Computed values

Task: estimate the GGA-PBEsol result for NbCoAl (space group Cmcm, No. 63).
Answer: atomic volume 14 Å³/atom

Task: estimate the r²SCAN result for TiSi39C40 (space group Cm, No. 8).
Answer: atomic volume 10 Å³/atom

Q: What does r²SCAN give for Lu6Zr13N20 (space group I4/m, No. 87)?
A: The atomic volume is 13 Å³/atom.

Q: What does HSEsol give for Cs12Ag6Bi5AuCl36 (space group P-1)?
A: The atomic volume is 30 Å³/atom.

Q: What does r²SCAN+rVV10 give for HfSi2N4 (space group P-3m1)?
A: The atomic volume is 11 Å³/atom.

Q: What does r²SCAN give for Mn6In2B (space group P-3m1, No. 164)?
A: The atomic volume is 15 Å³/atom.

Task: estimate the r²SCAN result for Zn3W3O8 (space group R-3m).
Answer: atomic volume 13 Å³/atom

Task: estimate the HSE06+D3 result for orthorhombic BiBO.
Answer: atomic volume 9 Å³/atom
Experimentally, BiB3O6 (C2) has a volume of 11.13 Å³/atom (diffraction).